Simulation summary

Task: estimate the PET-OMAD-S (machine-learned potential) result for AuGa2 (Fm-3m).
Answer: bulk modulus 84 GPa

Q: What does HSE06+D3 give for cinnabar (HgS) (P3221)?
A: The a-axis lattice constant is 4.279 Å, the cell length c is 9.617 Å, the D_calc is 7.599 g/cc, the average nearest-neighbor distance is 2.366 Å, the minimum distance from Hg to its nearest neighbors is 2.366 Å and the longest Hg–X distance (X = first-shell neighbor) is 2.366 Å.
As measured, it has a = 4.15, c = 9.51 Å (cinnabar) and a density of 8.18 g/cm³ (cinnabar, typical value for natural mineral).

Task: estimate the PBEsol+D3(BJ) result for monoclinic elemental nitrogen (N) (#12) (at p = 0.5 GPa).
Answer: computed lowest direct band-gap energy E_dir 7.343 eV
In the lab, N2 (Pa-3) shows an optical gap of 8.5 eV (film, 6 K, VUV absorption).

Task: estimate the PBEsol+SOC result for FePd2Au (P4/mmm) (spins up-up-down).
Answer: net spin moment 0.3 μB/atom

Task: estimate the PET-OMat-S (machine-learned potential) result for anti-CdCl2-type dicesium oxide (biaxially strained by +1.5% in the (0001) plane).
Answer: volume per atom 37 Å3/atom
In the lab, unstrained Cs2O (R-3m) shows a volume of 33.10 Å³/atom (diffraction).

Task: estimate the r²SCAN+SOC result for rhombohedral AuLuTe2 (#166).
Answer: mean density of states in a window of roughly ±0.2 eV centred on EF 0.062 states/eV per atom

Task: estimate the vdW-DF result for trigonal Mn3Zn3Se2Te4 (#156) (remark: doubtful: it includes the strain energy of another functional's geometry).
Answer: formation enthalpy -0.3 eV per atom

Q: What does PET-OMAD-S+D3(BJ) (machine-learned potential) give for C4HN5 (P21/c)?
A: The formation enthalpy is 0.3 eV per atom.